Compound & Symmetry & Theory & Volume [Å³ per atom] & measured \\
\hline
alpha-Sr3(PO4)2 & R-3m & HSE06 & 13 & volume = 12.69 Å³/atom (diffraction) \\